Crystal & Space group & System & Method & Result & measured \\
\hline
titanium rhodium silicide (TiRhSi) & Pnma, No. 62 & - & r²SCAN & crystallographic density Dx 6.91 g/cm^3; formation energy with respect to competing phases -87 meV/atom; crystal binding energy relative to isolated atoms 5.96 eV/atom; density of states at the Fermi level 0.84 per eV per atom & - \\
BaSi5PN9 & Cm, No. 8 & - & r²SCAN & net spin moment 0.0 Bohr magnetons per atom & - \\
G-La2Si2O7 & - & - & r²SCAN & volume per atom 14 Å³/atom & La2Si2O7 (P-1): volume = 13.17 Å³/atom (diffraction) \\
GeSi2O6 & Pnma & - & r²SCAN+rVV10 & conduction-band density of states effective mass 0.56 m₀; m*_DOS,h 1.77 m₀; minimum energy separation to the next conduction band for states near the CBM 0.00 eV; m*e along the lightest axis 0.39 m₀; electron effective mass in the heaviest direction 0.91 m₀; magnitude of the exchange splitting of the conduction band edge 0.00 eV & - \\
Sc-W-Os compound ScWOs & Imma, No. 74 & (103)-oriented surface & r²SCAN & surface energy σ 2.7 J/m^2 & - \\
LaZrGe2 & P21/m & - & r²SCAN+rVV10 & formation enthalpy -0.9 eV/atom & - \\
MnP2 & Pnnm & - & r²SCAN & crystallographic density Dx 4.77 g/cm^3; formation energy with respect to competing phases 46 meV/atom; crystal binding energy relative to isolated atoms 3.73 eV/atom; density of states at the Fermi level 0.31 per eV per atom & - \\
W7HgSi14N28 & P-6, No. 174 & - & r²SCAN & volume per atom 14 Å³/atom & - \\
In8AsP7 & Pm & - & r²SCAN+rVV10 & bulk elastic modulus 69 GPa & - \\
Ca5YGe3 & Imm2 & compare: mixture & RPBE against the same mixture relaxed again & RPBE formation energy with respect to the mixture of competing phases 51 meV/atom & - \\
CuMg30GaTi8N32 & P1 & - & r²SCANh & formation enthalpy -1.1 eV/atom & - \\
Zn11PbTe8Se4 & P1, No. 1 & - & r²SCAN+rVV10 & bulk elastic modulus 49 GPa & - \\